How well do first-principles methods describe C20H12N2O2 (P-1)?

Volume: calculated: r²SCAN+rVV10 9.19 Å³/atom | experiment: 9.65 Å³/atom (diffraction)